Calculated properties

Ti4GaSn in P-6m2, (11-20) surface, 9.2 Å film by HSE06 => calculated bandgap 0.0 eV
Al<sub>2</sub>Ge<sub>2</sub>O<sub>7</sub> in #15, (001) surface plane, thickness t = 13.7 Å by PBEsol => calculated bandgap 3.2 eV
AgPd<sub>8</sub>Fe<sub>2</sub> in #12, (100) surface plane, thickness t = 13.2 Å by HSE12 => calculated bandgap 0.0 eV
PdPtMo in #44 by r2SCAN => calculated bandgap 0.0 eV
CoMo<sub>2</sub>B<sub>2</sub>, (100)-oriented film, ~11 Å thick, outermost Co replaced by Rh by HSE06 => calculated bandgap 0.0 eV
zircon-type ScAsO<sub>4</sub> in #141 by WC => calculated bandgap 3.9 eV
WCs<sub>2</sub>OCl<sub>5</sub> in #107 by r2SCAN => calculated bandgap 0.0 eV
AlNaSi in #129, (100) surface plane, thickness t = 10.3 Å by PBEsol => calculated bandgap 0.0 eV [measured: bulk AlNaSi (P4/nmm): band gap 0 eV (a metal, no gap)]
PtSbSe in #156, (11-20) surface plane, thickness t = 15.5 Å by HSE06 => calculated bandgap 0.0 eV
PtCs<sub>2</sub>F<sub>6</sub> in #164, (11-20) surface plane, thickness t = 12.4 Å by TM => calculated bandgap 2.5 eV
NiCo in #187 by WC => calculated bandgap 0.0 eV
RhZn2Ga in P63/mmc, (0001) surface, 15.8 Å film by HSE06 => calculated bandgap 0.0 eV
NbV2 in P63/mmc, (10-10) surface, 4.4 Å film by HSE12s => calculated bandgap 0.0 eV
pyrite PdN2 in Pa-3, (110) surface, 6.9 Å film by HSE06 => calculated bandgap 0.0 eV
Ag2Cu3 in P4/nmm, (101) surface, 11.3 Å film by GAM => calculated bandgap 0.0 eV
gamma-InSe in #160, nanosheet, 1 layer thick by evGW0@r²SCAN => calculated bandgap 3.3 eV [measured: InSe (R3m): band gap 1.67 eV (nanostructure, 3 layers, 300 K, Photoluminescence)]
AuYSi in #187, (11-20) surface plane, thickness t = 4.3 Å by LDA => calculated bandgap 0.0 eV
InMoO<sub>4</sub> in #109 by HSE06 (remark: doubtful) => calculated bandgap 0.7 eV
vacancy-ordered double perovskite PdRb<sub>2</sub>I<sub>6</sub> by SCAN+rVV10 (remark: doubtful: the gap is so narrow that the bands may be crossed or inverted) => calculated bandgap 0.1 eV
AgPt<sub>2</sub>IrO<sub>6</sub> in #146 by r²SCAN+D3(BJ)-ATM (remark: doubtful: the gap is so narrow that the bands may be crossed or inverted) => calculated bandgap 0.1 eV
Al<sub>3</sub>InSb<sub>4</sub> in #160, (11-20) surface plane, thickness t = 6.6 Å by HSE06 => calculated bandgap 0.6 eV
CoS<sub>2</sub>Cl<sub>2</sub> in #12 by HISS => calculated bandgap 1.8 eV
NiScP in #62, (010) surface plane, thickness t = 3.7 Å by AM05 => calculated bandgap 0.0 eV
AlIn<sub>2</sub>P<sub>3</sub> in #8, (010) surface plane, thickness t = 6.1 Å by HSE12 => calculated bandgap 1.4 eV
PtCo<sub>2</sub>, (001)-oriented film, around 11 Å in thickness by LDA => calculated bandgap 0.0 eV
Mg2Cd3S5 in R-3m, (11-20) surface, 3.8 Å film by r²SCAN+D4 => calculated bandgap 1.8 eV
Al<sub>6</sub>Mo<sub>2</sub>Ti<sub>7</sub>Sc in #5 by HSE06 => calculated bandgap 0.0 eV
Al<sub>3</sub>Cu<sub>3</sub>Pt<sub>4</sub> in #156, (11-20) surface plane, thickness t = 8.3 Å by PBEsol => calculated bandgap 0.0 eV
TiHf2NbC4 in R3m, (11-20) surface, 8.0 Å film by r²SCAN+SOC => calculated bandgap 0.0 eV
Pt3Pd2 in I4/mmm, (110) surface, 7.8 Å film by PBEsol => calculated bandgap 0.0 eV
InCuAgY in #216 by r2SCAN => calculated bandgap 0.0 eV
AlInZr<sub>2</sub> in #119, (100) surface plane, thickness t = 6.2 Å by HSE12s => calculated bandgap 0.0 eV